crystal & symmetry & system & functional & remark & result & measured \\
\hline
hexagonal SnNiAu & P-62m & (11-20) in-plane biaxial strain of +0.8% & hybrid DFT (HSE06) & - & theoretical band gap 0.0 eV & - \\
Ca2ScAgS4 & P2/m & -1.2% uniaxial strain along [100] & hybrid DFT (HSE06) & - & theoretical band gap 1.7 eV & - \\
AgSbGa$_2$S$_5$ & - & isolated sheet & DFT-PBEsol & - & theoretical band gap 0.0 eV & - \\
orthorhombic Fe$_3$CoMn$_2$ & Cmmm & - & SOGGA & - & net magnetic moment 0.1 μB/atom & - \\
GaNbO4 & P2/c & - & MACE-MPA-0 (machine-learned potential) & - & formation energy -2.4 eV/atom & - \\
orthorhombic ordered GeS$_{0.75}$Se$_{0.25}$ & Pmm2 & - & DFT (LDA) & doubtful: it includes the strain energy of another functional's geometry & formation energy -0.3 eV/atom & - \\
CoPtAgCu & Pmm2 & on the lattice of CoNiAgCu & HSE12s & - & net magnetic moment 0.7 μB/atom & - \\
monoclinic InAg$_6$Ni$_3$Sb & Cm & - & DFT-PBEsol & - & density of states within about 0.4 eV of the Fermi level 0.520 states/eV per atom & - \\
tetragonal GaCo$_4$Mn$_3$ & P4/mmm & - & MACE-MPA-0 (machine-learned potential) & - & shear modulus (Hill average) 100.5 GPa; Young's modulus (Hill average) 254.2 GPa; elastic constant C11 343.9 GPa; elastic constant C12 50.04 GPa; elastic constant C13 142.3 GPa; elastic constant C33 259.5 GPa & - \\
trigonal Ca$_3$Al$_3$Ge$_2$NbO$_{14}$ & P321 & using the Ca$_3$Al$_3$Si$_2$NbO$_{14}$ cell parameters & hybrid DFT (HSE06) & - & theoretical smallest direct gap 5.587 eV; hole mass (harmonic mean over directions) 2.348 m_e & - \\
monoclinic Ge$_2$Sb$_2$Se$_5$ & Cm & under uniaxial strain of +1.5% in the [100] direction, other dimensions fixed & GW (G₀W₀@HSE06) & doubtful & theoretical smallest direct gap 0.329 eV & - \\
tetragonal Cu$_2$Rh$_5$Mn & I4/mmm & (100) in-plane biaxial strain of +1.6% & PET-OMat-S (machine-learned potential) & - & volume 14 Å³/atom & - \\
tetragonal In$_2$NaAgSe$_4$ & I-42m & - & hybrid DFT (HSE06) & - & formation energy -0.7 eV/atom & - \\
rhombohedral ordered In$_{0.6}$Al$_{0.4}$P & R-3m & - & r2SCAN+D3(BJ) & doubtful: it includes the strain energy of another functional's geometry & formation energy -0.2 eV/atom & - \\
tetragonal FeMn$_3$Y$_2$Si$_4$ & P-4m2 & +4.5% shear, axes [001] and [110] & DFT (LDA) & - & theoretical band gap 0.0 eV & - \\
tetragonal Ni$_6$CrGe & P4/mmm & - & DFT-PBEsol & - & formation energy -0.2 eV/atom & - \\
2H-WSe$_2$ & - & +3.38% shear, axes [1-100] and [11-20] & mTASK & - & hole mass (harmonic mean over directions) 0.801 m_e; median energy of the optical transitions 4.759 eV & WSe2 (monolayer, P63/mmc): hole mass 0.45 m_e (monolayer, temperature dependence of Shubnikov-de Haas oscillation amplitude) \\
rhombohedral LaSrPSe & R3m & - & DFT-PBEsol & - & mean electron effective mass 0.35 m_e & - \\
orthorhombic Cu$_2$K$_4$AsSb & Amm2 & - & mTASK & - & theoretical smallest direct gap 2.200 eV & - \\
PuAl2 & Fd-3m & - & DFT-PBEsol & not the ground state & bulk modulus 80 GPa & - \\
triclinic Zn$_4$CdMgS$_2$Se$_4$ & P1 & - & r2SCANh & - & theoretical band gap 2.6 eV & - \\
NaAlSTe & I212121 & - & DFT-PBEsol & - & mean electron effective mass 0.24 m_e & - \\
triclinic TeSeO$_4$ & P-1 & - & r2SCAN+D3(BJ) & doubtful & hole mass (harmonic mean over directions) 1.812 m_e & - \\
orthorhombic PbSi$_4$ & Imm2 & - & DFT-PBEsol & without LO-TO splitting & highest zone-center phonon frequency 478 cm-1 & - \\